La3TaO7 (Cmmm) (under biaxial strain of +1% in the (001) plane) was studied in MACE-MPA-0 (machine-learned potential), where its V/N equals 15.8 Å^3/atom.
Within MACE-MPA-0 (machine-learned potential), ScInGa2N4 (Pm) (+3% uniaxial strain along [100]) is found to have a V/N of 13.6 Å^3/atom.
cubic PbMoO3 was studied in DFT-PBE, where its V/N equals 13.0 Å^3/atom.
WC-type MoN was studied in PET-MAD-S 1.6 (machine-learned potential), where its V/N equals 10.1 Å^3/atom. In the lab, MoN (P63mc) shows a volume of 10.01 Å³/atom (diffraction).
ordered Ga0.5Al0.5N (Cm) (Cm atomic arrangement with 56% mixed pairs) was studied in SevenNet-l3i5 (machine-learned potential), where its V/N equals 11.2 Å^3/atom.
Within DFT-r2SCAN, LuCuO2 (R-3m) (pressure: 1.5 GPa) is found to have a V/N of 14.4 Å^3/atom.
WMo2VTe8 (Pmm2) was studied in r2SCAN+rVV10, where its V/N equals 25.7 Å^3/atom.
ordered Cd0.5Mg0.5Se (P3m1) was studied in SevenNet-l3i5+D3(BJ) (machine-learned potential), where its V/N equals 27.4 Å^3/atom.
Nb2Mo3 (C2/m) (uniaxially strained by +1% along [100]) was studied in DFT-PBEsol, where its V/N equals 16.1 Å^3/atom.
Within DFT (LDA), ReTe2 (P63/mmc) is found to have a V/N of 24.1 Å^3/atom.
Within SevenNet-l3i5 (machine-learned potential), Mn3NiF8 (P2/m) is found to have a V/N of 13.2 Å^3/atom.
Ba2ZrTiO6 (P4mm) (started as P4mm) was studied in DFT-PBEsol, where its V/N equals 13.8 Å^3/atom.
WRuO4 (Cmmm) (under biaxial strain of +2.4% in the (001) plane) was studied in PET-MAD-S 1.6 (machine-learned potential), where its V/N equals 11.1 Å^3/atom.
Co2NiCu2 (Immm) was studied in DFT-PBEsol, where its V/N equals 10.7 Å^3/atom.
Within MACE-MPA-0 (machine-learned potential), NbWGeSi3 (Cm) is found to have a V/N of 14.4 Å^3/atom.
ordered In0.5Ga0.5As (Cm) was studied in PET-OMat-S+D3(BJ) (machine-learned potential), where its V/N equals 25.8 Å^3/atom.